First-principles data

compound; space group; functional; remark; bulk modulus [GPa]; observed
γ-CuBr; F-43m; DFT-PBEsol; -; 55; bulk modulus 36.6 GPa (powder, high-pressure neutron diffraction)
rhombohedral LaAlO3; R-3c; revTPSS; -; 195; bulk modulus 177 GPa (rhombohedral perovskite, XRD)
Ca2N; R-3m; BEEF-vdW, Reuss's bound, as under hydrostatic pressure; -; 32; bulk modulus 45 GPa (synchrotron powder XRD in a diamond-anvil cell at room temperature)
rutile magnesium fluoride; P4_2/mnm; AM05; -; 93; bulk modulus 101.5 GPa (rutile, single crystal, 293 K, adiabatic, Hill average from single-crystal constants, ultrasonic pulse)
ZnWO4; P2/c; vdW-DF2, Reuss's bound, as under hydrostatic pressure; -; 116; bulk modulus 153 GPa (ultrasonic velocities)
chalcopyrite copper gallium sulfide; I-42d; BEEF-vdW; -; 69; bulk modulus 96 GPa
calcite-type magnesium carbonate; -; PBEsol, Reuss's bound at 300 K, on the crystal relaxed again in that; -; 99; bulk modulus 113.8 GPa (calcite type, 298 K, adiabatic, Hill average of single-crystal stiffnesses, ultrasonic pulse)
lead fluoride (PbF2); Fm-3m; BEEF-vdW; -; 61; bulk modulus 61 GPa (fluorite, mean cation polyhedral modulus, equals crystal's by symmetry)
NaMnF3; Pnma; vdW-DF2; -; 63; -
antifluorite magnesium stannide; -; PBE0; -; 46; bulk modulus 41.3 GPa (Voigt average from measured stiffnesses)
NaCl-type lanthanum monosulfide; -; revPBE; -; 76; bulk modulus 89 GPa (powder, synchrotron X-ray diffraction in a diamond anvil cell)
B31 nickel monosilicide; -; DFT-PBEsol; -; 185; bulk modulus 165 GPa (powder, 300 K, synchrotron X-ray diffraction in a diamond anvil cell)
MgCu2-type lanthanum dialuminide; -; r2SCAN, Reuss's bound at 300 K; -; 67; bulk modulus 69 GPa
gadolinium iron borate (GdFe3(BO3)4); R32; PBEsol, Reuss's bound, as under hydrostatic pressure; -; 161; -
stibnite Sb2S3; Pnma; optB88-vdW, Reuss's bound, as under hydrostatic pressure; -; 26; bulk modulus 26.9 GPa (pressure-volume equation of state)
B1 calcium telluride; -; SCAN; -; 40; bulk modulus 42 GPa (rock-salt)
perovskite KZnF3; Pm-3m; vdW-DF-cx; -; 76; bulk modulus 79.97 GPa (cubic perovskite, 295 K, adiabatic, from single-crystal elastic constants, ultrasonic pulse)
zircon-type gadolinium vanadate; -; revPBE+D3; -; 126; bulk modulus 114.6 GPa (powder, ultrasonic measurements)
gallium nitride (GaN); -; HSEsol; -; 210; bulk modulus 210 GPa (wurtzite, 300 K, adiabatic, from the measured elastic constants)
o-Fe7C3; Pnma; DFT-PBEsol; -; 268; Fe7C3 (phase not stated): bulk modulus 201 GPa (ferromagnetic, K' fixed at 4, powder X-ray diffraction)
cubic scandium oxide; Ia-3; optB88-vdW; -; 174; bulk modulus 189 GPa (powder, equation of state)
galenobismutite (PbBi2S4); -; PBE0; it relaxed far from the starting structure; 28; bulk modulus 51 GPa (galenobismutite, single crystal, third-order Birch-Murnaghan fit to 20.9 GPa, X-ray diffraction under pressure)
Ta2AlC MAX phase; P6_3/mmc; SCAN; -; 210; bulk modulus 251 GPa (MAX phase)
rhenium phosphide (Re2P); Pnma; PET-OMat, Reuss's bound at 300 K, on a structure that the potential relaxed and DFT didn't; -; 274; bulk modulus 304 GPa (powder)
B2 nitinol; -; BLYP; -; 146; bulk modulus 140 GPa (B2)
rhodochrosite (manganese carbonate); R-3c; r2SCAN+D4, Reuss's bound, as under hydrostatic pressure; -; 107; bulk modulus 107 GPa
carobbiite (potassium fluoride); -; revPBE; -; 23; bulk modulus 30.22 GPa (298 K, isothermal)
alpha-alumina; R-3c; r2SCANh; -; 263; bulk modulus 253 GPa (corundum, adiabatic)
1T-titanium diselenide; P-3m1; revTPSS; -; 27; -
niobium nitride (NbN); Fm-3m; RPBE; -; 295; bulk modulus 292 GPa (single crystal, from measured single-crystal elastic constants)
trinickel phosphide (Ni3P); I-4; PET-MAD, Reuss's bound at 300 K, on a structure that the potential relaxed and DFT didn't; -; 184; bulk modulus 195 GPa (schreibersite, 298 K, isothermal, third-order Birch-Murnaghan fit, powder and single-crystal data, synchrotron XRD compression)
Be3Al2Si6O18; P6/mcc; r2SCAN0; -; 196; bulk modulus 181 GPa (beryl, 298 K, adiabatic, Voigt-Reuss-Hill average)